Simulation summary

formula & space group & theory & bulk modulus [GPa] & measured \\
\hline
half-Heusler ScNiBi & - & DFT-PBEsol & 101 & - \\
hexagonal sodium antimonide & - & DFT-PBEsol & 20 & - \\
tetragonal Cd$_4$HgSe$_5$ & I$\bar{4}$m2 & PBEsol+D3(BJ) & 57 & - \\
rocksalt lead(II) sulfide & - & DFT-r2SCAN & 61 & bulk modulus 62.8 GPa (rocksalt (B1)) \\
wurtzite InN & P63mc & DFT-PBEsol & 135 & bulk modulus 140 GPa (wurtzite, 300 K, adiabatic, derived from measured elastic constants) \\
rhombohedral CuGaSn$_2$O$_6$ & R3 & MACE-MPA-0 (machine-learned potential) & 150 & - \\
cubic Li$_2$CdPb & Fm$\bar{3}$m & PET-OMat-S (machine-learned potential) & 32 & - \\
Ti3Zn & Pm-3m & DFT-PBE & 110 & - \\
Zn3SSeTe & P3m1 & PET-MAD-S 1.6 (machine-learned potential) & 59 & - \\
monoclinic Rb$_3$GaP$_2$ & C2/c & PET-OMat-S (machine-learned potential) & 12 & - \\
Cs3KAg2As2 & Pm & DFT-PBE & 15 & - \\
pyrite-type tin dioxide & - & DFT-PBEsol & 212 & bulk modulus 252 GPa (powder, multi-anvil X-ray diffraction) \\